Simulation summary

r2SCAN+rVV10 run on Th3N4 (thorium(IV) nitride) (#166) finished: atomic volume = 17 Å3/atom [experiment: volume 16.96 Å³/atom (diffraction)]
r2SCANh run on NaInS2 (#166) finished: calculated smallest direct gap = 3.13 eV, mass density = 4.02 g/cm^3, energy relative to competing phases = -71 meV per atom